Computed values

Calculations on kotulskite (PdTe) with r²SCAN yield a calculated E_gap of 0.00 eV. Measurements on it find a band gap of 0 eV (a metal, no gap). With GGA-PBE, we obtain for HfNiGe (F-43m, no. 216) (-3.6% equibiaxial strain in (001), other strain components zero) a calculated E_gap of 0.56 eV. With PBE0@PBE, we obtain for α-GaN (at 12 GPa) a calculated E_gap of 4.33 eV. Measurements on GaN (wurtzite, P63mc) at ambient pressure find a band gap of 3.4 eV (at Γ). With PBEsol+D3, we obtain for Na2HgS2 (I4/mmm, no. 139) a calculated E_gap of 1.51 eV. With HSE06@PBE, we obtain for MgCdSe2 (R3m, no. 160) (keeping the MgZnSe2 lattice) a calculated E_gap of 2.52 eV. Calculations on calcite CaCO3 (R-3c, no. 167) with GGA-PBE yield a calculated E_gap of 5.11 eV. With HSE06, we obtain for Pb2CdS3 (P-3m1, no. 164) a calculated E_gap of 1.22 eV. With GW (G0W0@PBE), we obtain for B1 PbS (+1.5% equibiaxial strain in (001)) a calculated E_gap of 0.81 eV. As measured, unstrained PbS (Fm-3m) has a band gap of 0.41 eV (bulk). Calculations on LiBaAs (P-6m2, no. 187) (at 1.5 GPa) with GW (G0W0@PBE) yield a calculated E_gap of 1.10 eV. With GGA-PBEsol, we obtain for T2-MgAl2C2 (P-3m1, no. 164) (at 4 GPa) a calculated E_gap of 1.66 eV. With revPBE, we obtain for Ag (Fm-3m, no. 225) (-0.75% equibiaxial strain in (001)) a calculated E_gap of 0.00 eV. Measurements on unstrained Ag (Fm-3m) find a band gap of 0 eV (a metal, no gap). Calculations on GaInN2 (I-42d, no. 122) with PBE0 yield a calculated E_gap of 2.21 eV. Measurements on In0.5Ga0.5N (alloy, wurtzite, P63mc) find a band gap of 1.75 eV (film, 295 K, optical absorption).